First-principles data

formula & symmetry & system & method & result & experimental value \\
\hline
In$_3$AlN$_4$ & I-42m & - & r²SCAN & net moment 0.00 μB per atom & - \\
Ba3WN4 & Pbca & (210) surface & r²SCAN & surface energy 0.77 J/m² & - \\
AuInSe2 & Fdd2 & - & HSE06 & energy of formation -0.40 eV per atom & - \\
Na$_5$IO$_6$ & C2/m & - & r²SCAN & energy of formation -1.46 eV per atom & - \\
Ruddlesden-Popper Ba2SnO4 & I4/mmm & - & r²SCAN, quasi-harmonic to first order & thermal expansion along c at 300 K by r2SCAN 10.6 10⁻⁶/K & - \\
ZnInAlO$_4$ & Cmcm & - & r²SCAN & density 5.59 g/cm³; energy above competing phases 92 meV/atom; cohesive energy 4.94 eV/atom & - \\
NaCu2TaS4 & Ama2 & - & r²SCANh & net moment 0.00 μB per atom & - \\
ScS & P6$_3$/mmc & - & r²SCAN & volume 18.0 Å³ per atom & ScS (Fm-3m): volume 17.23 Å³/atom (diffraction) \\